Simulation summary

When orthorhombic Sb2Se3 (Pnma) (+2% uniaxial strain along [001]) is calculated with HSE06+D3, the computed smallest direct gap is 1.564 eV, the energy relative to the unstrained cell is 0.960 meV/atom and the uniaxial stress, positive in tension is 0.557 GPa. As measured, unstrained Sb2Se3 (Pnma) has a smallest direct gap of 1.22 eV. When tetragonal FrNaCuPo₂ (I-4m2) is calculated with rev-vdW-DF2 (remark: doubtful: it includes the strain energy of another functional's geometry), the energy of formation is -0.4 eV per atom. When tetragonal CuGa₂AsS₂ (I-4m2) is calculated with PET-OMAD-S (machine-learned potential), the volume is 20 Å³ per atom. When rhombohedral InAsO₂ (R-3m) (on the lattice of InScO2) is calculated with PBEsol, the computed band gap is 0.0 eV. We ran r2SCAN on monoclinic Na₃AlAsP (C2/m) and found that its energy of formation is -0.7 eV per atom. We ran HSE06 on rhombohedral TaWMoC₃ (R3) and found that its computed band gap is 0.0 eV. When tetragonal MoNiAl₂ (P4/mmm) is calculated with r2SCAN (remark: doubtful: differences from other cells or methods may come from unequal k-meshes, smearings or other settings; without LO-TO splitting), the top optical phonon is 403 cm⁻¹. We ran r2SCAN on marcasite iron ditelluride (at 4.5 GPa) and found that its longest distance from Te to its first shell of neighbours is 2.531 Å and its change in volume is -4.092 %. We ran PET-MAD-S 1.6 (machine-learned potential) on B19 MoPt (-1% uniaxial strain along [001]) (remark: without LO-TO splitting) and found that its top optical phonon is 223 cm⁻¹. When rock-salt lanthanum arsenide is calculated with LDA, the volume is 28 Å³ per atom. As measured, it has a volume of 29.09 Å³/atom (diffraction). We ran r2SCAN on BaRh3B2 (P6/mmm) (+2% biaxial strain in the (0001) plane) and found that its computed band gap is 0.0 eV. When hexagonal PbTe (lead telluride) (P6₃/mmc) (+2.4% biaxial strain in the (11-20) plane) is calculated with r2SCAN, the lowest optical phonon at the zone centre (negative if imaginary) is -50.38 cm⁻¹. When cubic TaHfWMo (F-43m) is calculated with PBEsol, the density of states within about 0.2 eV of the Fermi level is 1.122 states/eV per atom, the mean Fermi velocity is 5.655 10⁵ m/s, the shear modulus (Hill average) is 64.47 GPa, the Young's modulus (Hill average) is 175.9 GPa, the elastic constant C11 is 309.8 GPa and the elastic constant C12 is 168.2 GPa. We ran MACE-MPA-0 (machine-learned potential) on monoclinic Sr₂As₂O₂S₃ (C2/m) and found that its lowest optical phonon at the zone centre (negative if imaginary) is -153.5 cm⁻¹. We ran PET-OMat-S (machine-learned potential) on monoclinic NbSb₄ (C2/c) and found that its shear modulus (Hill average) is 22.04 GPa, its Young's modulus (Hill average) is 58.11 GPa, its Poisson's ratio (Hill average) is 0.318, its longitudinal speed of sound in a polycrystal is 3.503 km/s, its transverse speed of sound in a polycrystal is 1.809 km/s and its elastic Debye temperature is 197.2 K. We ran r2SCAN+rVV10 on orthorhombic MnReGa₂Si₂ (Imma) (remark: doubtful: it includes the strain energy of another functional's geometry) and found that its energy of mixing from ReGaSi and MnGaSi in the P4/nmm structure is 25.60 meV/atom.